First-principles data

| Formula | Space group | Case | Method | Remark | Calculated band gap [eV] | observed |
|---|---|---|---|---|---|---|
| silver nickel titanium oxide (Ag₂Ni₂TiO₅) | Pm | - | r²SCAN+U | - | 1.05 | - |
| lithium magnesium nitride | I4̄ | - | r2SCAN | - | 3.00 | LiMgN (alloy, Fm-3m): band gap 3.2 eV (photoacoustic spectroscopy) |
| Tl₃Al₂F₉·2H₂O | C2 | - | r2SCAN | - | 5.01 | - |
| thallium gold iodide (TlAuI₂) | R3̄m | - | HSE06 | - | 3.63 | - |
| KCr(SeO₄)₂ | C2/m | - | HSE06 | - | 4.59 | - |
| CoMnO3(OH) | P21 | - | r2SCAN | - | 1.03 | - |
| Mn₂OSe | I4̄2d | - | HSE06 | - | 2.43 | - |
| Cs2MgHgF6 | Fm-3m | - | HSE06 | - | 5.15 | - |
| LaTh₂O₄N | R3m | - | HSE06 | - | 4.13 | - |
| ordered CaTe₀.₅Se₀.₅ | R3̄m | - | HSE06 | - | 2.35 | - |
| lanthanum rhodium arsenide (LaRh₂As₂) | I4/mmm | - | r2SCAN | - | 0.00 | LaRh2As2 (tetragonal CaBe2Ge2-type, P4/nmm): band gap 0 eV (metallic, no gap) |
| yttrium copper oxide (YCu₂O₄) | C2/c | - | PBE | - | 0.00 | - |
| Cs2KP | P63/mmc | start: r²SCAN | GW (G₀W₀@r²SCAN) | - | 0.84 | - |
| sodium samarium oxide (NaSmO₂) | C2/c | - | HSE06 | 4f levels left out | 5.40 | - |
| europium(II) orthosilicate | Ama2 | - | r2SCAN | - | 0.32 | Eu2SiO4 (P21/c): band gap 2.5 eV (295 K, optical absorption edge) |
| potassium nickel phosphide (K₂Ni₄P₃) | Amm2 | - | r²SCAN+rVV10 | - | 0.00 | - |
| La2Lu4O9 | C2/m | - | HSE06 | - | 5.20 | - |
| CsHgBO₃ | C2/c | - | r2SCAN | - | 2.45 | - |
| YOs₂Be₂ intermetallic | I4/mmm | no spin | r2SCAN | - | 0.00 | - |
| dicopper sulfide | Cmcm | - | r2SCAN | - | 0.00 | Cu2S (chalcocite, P21/c): band gap 1.2 eV (direct) |
| Eu₃Cu₂P₂N | R3̄m | - | PBE | - | 0.00 | - |
| orthorhombic dicalcium stannide | - | - | HSE06 | - | 0.39 | band gap 0.9 eV (298 K, from conductivity slope or optical absorption edge, not stated which) |
| KBiTe2 | I4/mcm | - | HSE06 | - | 0.58 | - |
| strontium calcium niobium nitride (Sr₂CaNbN₃) | P2₁/m | - | r2SCAN | - | 1.08 | - |